PBEsol gives Cu substituting for Mg in MgTa2O6 (space group P42/mnm) (1 in 4) a substitution energy of 5.4 eV.
HSE06 predicts that a bromine-on-chlorine substitution in AcSCl (space group F-43m, No. 216) (1 in every 16 substituted) has a computed widest gap near the Fermi level of 4.644 eV and a computed gap between filled and empty levels of 4.644 eV.
PBEsol+DMFT predicts that Co2SrGeP (space group I4mm, No. 107) has a largest lasting moment of a d shell in the paramagnet of 0.128 μB and a largest instantaneous moment of a d shell of 1.390 μB.
r2SCAN gives LaNi2Pt2Ga6 (space group Amm2) a density of 9.984 g/cm³, a mean distance to the nearest neighbour of 2.541 Å, a lattice constant a of 3.977 Å, a lattice constant b of 7.165 Å, a lattice constant c of 12.43 Å and a mean distance from Pt to its 8 nearest neighbours of 2.644 Å.
r2SCAN predicts that AlRh3 (space group P4/mbm, No. 127) has a lattice constant a of 5.185 Å and a lattice constant c of 4.068 Å.
HSE06 gives the (100) surface of Sr3V2O8 (space group C2) (4.4 Å film) a computed band gap of 5.0 eV. Experiment gives bulk Sr3V2O8 (R-3m) an optical gap of 3.75 eV (powder, diffuse reflectance edge).
r2SCAN+rVV10 gives a fluorine-on-sulfur substitution in 1T-TiS2 (1 in every 18 substituted) a lattice constant a of 3.384 Å, a lattice constant c of 5.777 Å, a mean distance from the doped site to its 3 nearest neighbours of 2.196 Å and a change in volume per atom of -0.915 %.
PBEsol predicts that a calcium-on-magnesium substitution in MnSc2MgO6 (space group R-3, No. 148) (1 in every 4 substituted) has a net spin moment of the cell of 12 μB and a largest spin moment on one atom of 2.518 μB.